Calculated properties

Calculations on CdZnNI (R3m) with SevenNet-0 (machine-learned potential) yield a heat of formation of 0.15 eV per atom.
Calculations on ordered CdS0.5Se0.5 (P3m1) (uniaxial [11-20] strain of +1%) with GGA-PBEsol yield a hole effective mass (harmonic mean over directions) of 0.229 m_e, a strain energy of 0.337 meV/atom and a uniaxial tensile stress (negative in compression) of 0.459 GPa.
With PBE+rVV10L, we obtain for bcc tantalum metal a compression modulus of 201 GPa. As measured, it has a bulk modulus of 190 GPa (adiabatic).
With GGA-PBE, we obtain for Li2PdO2 (Immm) ((100) biaxial strain, ε = +1%) a cell length a of 3.009 Å, a unit cell dimension b of 3.834 Å, a c of 9.348 Å, a D_calc of 4.689 g cm⁻³, an average distance from each atom to its closest neighbor of 1.988 Å and a shortest O nearest-neighbour distance of 1.970 Å. Experimentally, Li2PdO2 (Immm) has a = 2.975, b = 3.74, c = 9.354 Å (diffraction, on the paper's own axes). Experimentally, unstrained Li2PdO2 (Li2CuO2 type, Immm) has a density of 4.85 g/cm³ (single crystal, X-ray density, single-crystal X-ray diffraction).